Computed values

Ag<sub>2</sub>S<sub>3</sub> (space group Fdd2); HSEsol; V/N: 23.1 Å^3/atom
B<sub>6</sub>Ga<sub>2</sub>Ni<sub>21</sub> (space group Fm-3m); DFT (r2SCAN); V/N: 9.6 Å^3/atom
Bi<sub>7</sub>O<sub>18</sub>Ta<sub>3</sub> (space group P1); r2SCAN+rVV10; V/N: 14.3 Å^3/atom; vs measured: volume 14.47 Å³/atom (293 K, diffraction)
CdPSbSn (space group Cc); hybrid DFT (HSE06); V/N: 29.8 Å^3/atom
Li2HgSnTe4 (space group I-42m); r2SCAN+rVV10; V/N: 32.2 Å^3/atom
CuHgSe<sub>2</sub> (space group P2<sub>1</sub>/c); DFT (r2SCAN); V/N: 22.3 Å^3/atom
Cu<sub>5</sub>O<sub>10</sub>V<sub>2</sub> (space group P-1); r2SCAN+U; V/N: 12.1 Å^3/atom; vs measured: Cu5O10V2 (P21/c): volume 11.50 Å³/atom (diffraction)
Pb2Cu(PO4)2 (space group C2/m); r2SCAN+U; V/N: 14.7 Å^3/atom
Ge5S6 (space group R-3m); r2SCAN+D4; V/N: 20.6 Å^3/atom
CaLaCu4 (space group Imm2); DFT (r2SCAN); V/N: 19.1 Å^3/atom
beta-O<sub>5</sub>V<sub>2</sub> (space group P2<sub>1</sub>/m); r2SCAN+D4; V/N: 11.3 Å^3/atom; vs measured: O5V2 (Pmmn): volume 12.65 Å³/atom (diffraction)
BiI<sub>2</sub>LaO<sub>2</sub> (space group P4mm); DFT (r2SCAN); V/N: 26.6 Å^3/atom
CdMg<sub>2</sub>S<sub>5</sub>Zn<sub>2</sub> (space group I-4m2); r2SCAN+rVV10; V/N: 21.6 Å^3/atom
BaO<sub>6</sub>PtTe (space group P312); DFT (r2SCAN); V/N: 15.5 Å^3/atom
MoAlSi (space group P3212); DFT (r2SCAN); V/N: 14.2 Å^3/atom
Mg<sub>2</sub>O<sub>8</sub>Ru<sub>3</sub> (space group C2/m); DFT (r2SCAN); V/N: 11.0 Å^3/atom
AlTb<sub>3</sub> (space group Pm-3m); DFT (r2SCAN); V/N: 26.9 Å^3/atom
HfTiO4 (space group P2/c), no spin; r2SCAN+U; V/N: 11.1 Å^3/atom
La4Te3 (space group I-43d); r2SCAN+rVV10; V/N: 31.5 Å^3/atom
half-Heusler TiPtSn (space group F-43m); DFT (r2SCAN); V/N: 19.8 Å^3/atom; vs measured: volume 19.48 Å³/atom (diffraction)
ordered Hg<sub>0.125</sub>Cd<sub>0.875</sub>Te (space group F-43m); r2SCAN+rVV10; V/N: 34.6 Å^3/atom
SbSe<sub>2</sub> (space group C2/m); r2SCAN+rVV10; V/N: 27.4 Å^3/atom
Ca<sub>3</sub>Hf<sub>4</sub>O<sub>12</sub>Sr (space group Pm); r2SCANh; V/N: 12.9 Å^3/atom
cubic Na3SbSe4 (space group I-43m); r2SCAN+rVV10; V/N: 25.6 Å^3/atom; vs measured: volume 26.38 Å³/atom (diffraction)
AlCu<sub>2</sub> (space group P6<sub>3</sub>/mmc); DFT (r2SCAN); V/N: 12.4 Å^3/atom
As<sub>3</sub>Ga<sub>5</sub>S<sub>3</sub> (space group Cm); r2SCAN+rVV10; V/N: 22.2 Å^3/atom
K<sub>3</sub>SbSe<sub>4</sub> (space group R3c); r2SCAN+rVV10; V/N: 31.4 Å^3/atom; vs measured: volume 31.74 Å³/atom (diffraction)
FeMgO<sub>4</sub> (space group P2/c); DFT (r2SCAN); V/N: 9.8 Å^3/atom
In<sub>5</sub>Te (space group P-1); r2SCAN+rVV10; V/N: 27.6 Å^3/atom
CW<sub>2</sub> (space group P-31m); DFT (PBEsol); V/N: 12.3 Å^3/atom
In<sub>6</sub>LiNa<sub>12</sub> (space group R-3); r2SCAN+rVV10; V/N: 27.8 Å^3/atom
Sc2InS4 (space group C2/m); DFT (r2SCAN); V/N: 23.0 Å^3/atom